{"formula": "Li₃TbP₂", "sg": "P3̄m1", "xc": "HSE06", "remark": "4f levels left out", "calculated energy gap [eV]": 0.73}
{"formula": "Rh3Te8", "sg": "R-3", "xc": "r²SCAN+rVV10", "calculated energy gap [eV]": 0.00}
{"formula": "Ho2PdTl2In6", "sg": "P4/mmm", "xc": "r²SCAN", "remark": "4f levels left out", "calculated energy gap [eV]": 0.00}
{"formula": "SrGa₂As₂", "sg": "P2/m", "xc": "HSE06", "calculated energy gap [eV]": 0.87}
{"formula": "rock-salt BaO", "sg": "Fm-3m", "xc": "G0W0 with spin-orbit coupling", "calculated energy gap [eV]": 3.81, "expt.": "band gap 3.98 eV (NaCl structure, 2 K, direct, at X)"}
{"formula": "Cu2Ga2Te3Se", "sg": "C2", "xc": "r²SCAN", "calculated energy gap [eV]": 0.65}
{"formula": "Sb₃Te₂S", "sg": "P3̄m1", "xc": "HSE06", "remark": "without spin-orbit coupling", "calculated energy gap [eV]": 0.00}
{"formula": "Cu₂CdSiSeS₃", "sg": "Cm", "xc": "HSE06", "calculated energy gap [eV]": 2.13}
{"formula": "La₂ZnMnO₆", "sg": "R3̄", "xc": "HSE06", "calculated energy gap [eV]": 3.62}
{"formula": "Cu₂WO₄", "sg": "P1̄", "xc": "HSE06", "calculated energy gap [eV]": 2.64, "expt.": "Cu2WO4 (P1): band gap 1.97 eV (powder, diffuse reflectance)"}
{"formula": "GaAlBr₄", "sg": "Pnna", "xc": "HSE06", "calculated energy gap [eV]": 4.97}
{"formula": "RbBiO2", "sg": "C2/c", "xc": "HSE06", "calculated energy gap [eV]": 2.96}
{"formula": "YNi₄P₂", "sg": "P4₂/mnm", "xc": "PBEsol", "calculated energy gap [eV]": 0.00}
{"formula": "tetragonal silver indium sulfide", "xc": "HSE06+D3", "calculated energy gap [eV]": 1.56, "expt.": "band gap 1.9 eV (chalcopyrite, direct, at unspecified low temperature, electroreflectance)"}
{"formula": "HfZrSeS₅", "sg": "Pm", "xc": "rev-vdW-DF2", "calculated energy gap [eV]": 0.80}
{"formula": "HgZnS2", "sg": "R3m", "xc": "an optimally tuned hybrid with spin-orbit coupling", "calculated energy gap [eV]": 1.69}
{"formula": "CaBeSi₂As₄", "sg": "I4̄", "xc": "HSE06", "calculated energy gap [eV]": 1.54}
{"formula": "Cs2Ti2O5", "sg": "C2/m", "xc": "r²SCAN", "calculated energy gap [eV]": 3.91}
{"formula": "strontium aluminate (SrAl₂O₄)", "sg": "C2", "xc": "HSE06", "calculated energy gap [eV]": 5.97, "expt.": "SrAl2O4 (P21): optical gap 6.5 eV (onset of fundamental absorption in VUV spectra)"}
{"formula": "magnesium metaborate (MgB₂O₄)", "sg": "C2/c", "xc": "DD-r²SCANH", "calculated energy gap [eV]": 11.13}
{"formula": "alpha-strontium pyrovanadate", "xc": "HSE06", "calculated energy gap [eV]": 5.06, "expt.": "band gap 2.97 eV (powder, UV-visible absorption edge)"}
{"formula": "InGeTe₃", "sg": "P3̄1m", "xc": "DD-RSH-CAM with spin-orbit coupling", "calculated energy gap [eV]": 0.87}
{"formula": "Ga₃AlSb₄", "sg": "P4̄3m", "xc": "G0W0 with spin-orbit coupling", "calculated energy gap [eV]": 0.91}
{"formula": "Zr₆Nb₂O₁₇", "sg": "C2", "xc": "r²SCANh", "calculated energy gap [eV]": 4.28}
{"formula": "Cu2SnBr6", "sg": "R-3", "xc": "HSE06", "calculated energy gap [eV]": 1.68}
{"formula": "RbZnTiOF₅", "sg": "Imma", "xc": "HSE06", "calculated energy gap [eV]": 5.01}
{"formula": "BaRh₂Si₉", "sg": "C2/c", "xc": "G0W0 with spin-orbit coupling", "calculated energy gap [eV]": 0.36}
{"formula": "Bi₂MgSnO₆", "sg": "P2₁/c", "xc": "HSE06", "calculated energy gap [eV]": 4.04}
{"formula": "thoreaulite (SnTa₂O₆)", "xc": "HSE06", "calculated energy gap [eV]": 3.12}
{"formula": "Pb3GeO5", "sg": "P21", "xc": "HSE06", "calculated energy gap [eV]": 3.31}
{"formula": "Cu₂AlBS₄", "sg": "I4̄", "xc": "r²SCAN+rVV10", "calculated energy gap [eV]": 2.10}
{"formula": "Hf₃MoN₆", "sg": "Cmc2₁", "xc": "G0W0 with spin-orbit coupling", "calculated energy gap [eV]": 2.47}